compound & space group & case & theory & remark & result & measured \\
\hline
NiCaSi2O6 & C2/c & - & HSEsol & - & calculated band gap 5.52 eV & - \\
yttrium orthoaluminate (YAlO3) & R32 & - & DFT-PBEsol & - & effective mass of electrons 0.39 m0 & - \\
SnZn2SiO6 & R3 & +1.2% (0001) biaxial strain & GLLB-SC & - & calculated band gap 4.28 eV & - \\
L10 FeNi & - & -1.5% (100) biaxial strain & DFT-PBEsol & - & net magnetization 1.56 μB per atom & unstrained Fe0.5Ni0.5 (alloy, Fm-3m): saturation moment per atom 1.69 μB (experimental value quoted from Swartzendruber et al.) \\
W4SeS7 & Cm & - & PBE0@PBE & - & calculated band gap 2.11 eV & - \\
B2 RuAl & Pm-3m & +2% biaxial strain in the (111) plane & CHGNet 0.3.0 (machine-learned potential) & without LO-TO splitting & top zone-centre optical mode 196 cm⁻¹ & - \\
LuCu2In & Fm-3m & on the lattice of LuAu2In & revTPSS & - & near-Fermi-level density of states (DOS, window half-width ≈ 0.2 eV) 0.389 states/eV per atom; ⟨vF⟩ 7.174 10⁵ m/s & - \\
SiC & P-6m2 & -1% uniaxial strain along [1-100] & rev-vdW-DF2 & - & calculated Eg^dir 1.853 eV & unstrained SiC (cubic, F-43m): smallest direct gap 6.0 eV (300 K) \\
Sr2GaSbO6 & Fm-3m & - & DFT-PBEsol & - & bulk modulus 164 GPa & - \\
perovskite barium stannate & - & - & PW91 & - & lowest ω_opt(Γ) (< 0 if imaginary) 118.3 cm⁻¹ & - \\
Ba2Mn3As2O2 & I-4m2 & -2% uniaxial strain along [110] & revPBE & - & net magnetization 0.47 μB per atom & - \\
Bi3Sn2Ag3Au7 & P3m1 & under 6 GPa & DFT-PBE & - & near-Fermi-level density of states (DOS, window half-width ≈ 0.4 eV) 0.341 states/eV per atom & - \\
aluminum tantalate (AlTaO4) & C2/c & - & SevenNet-0 (machine-learned potential) & - & volume per atom 9.6 Å3/atom & AlTaO4 (C2/m): volume 11.73 Å³/atom (diffraction) \\
Ag4Te3 & R-3m & - & DFT-r2SCAN & - & near-Fermi-level density of states (DOS, window half-width ≈ 0.2 eV) 0.544 states/eV per atom & - \\
Sn2VS6 & P-3m1 & uniaxial [11-20] strain of -2% & PBE+D3(BJ) & - & net magnetization 0.11 μB per atom & - \\
W4Se7S & Cm & -3% biaxial strain in the (001) plane, other dimensions held & DFT-PBE & - & hole effective mass mh* harmonically averaged over directions 0.713 m0 & - \\